PET-OMat-S (machine-learned potential) gives La$_3$Ru$_2$Pb$_3$ (space group C2/m) a formation energy of -0.41 eV per atom.
HSE06+D3 predicts that C$_{10}$H$_{14}$O$_4$Pt (space group P$\bar{1}$) has a volume of 9.3 Å³ per atom. In experiments on it, the volume is 9.54 Å³/atom (200 K, diffraction).
PET-OMAD-S (machine-learned potential) gives Sc8Au6CdIn (space group C2/m) a shear modulus (Hill average) of 35.59 GPa, a Young's modulus (Hill average) of 95.39 GPa, a Poisson's ratio (Hill average) of 0.340, a longitudinal speed of sound in a polycrystal of 3.944 km/s, a transverse speed of sound in a polycrystal of 1.941 km/s and an elastic Debye temperature of 241.3 K.
DFT-LDA predicts that C$_4$N$_5$Se$_3$ (space group P$\bar{1}$) has a density of states within about 0.4 eV of the Fermi level of 0.191 states/eV per atom.
r²SCAN+rVV10 gives ZnCoTe$_2$ (space group P$\bar{4}$m2) a formation energy of -0.15 eV per atom.
MACE-MPA-0 (machine-learned potential) gives Hf3TaMn4 (space group P4/mmm) (remark: without LO-TO splitting) a highest zone-center phonon frequency of 232 cm⁻¹.
TM gives Fe$_6$GaGe (space group P4/mmm) ((001) biaxial strain, ε = +3%) a volume of 11.9 Å³ per atom.
LAK gives CoPd$_2$ (space group C2/m) (spin polarization neglected) a density of states within about 0.2 eV of the Fermi level of 1.842 states/eV per atom.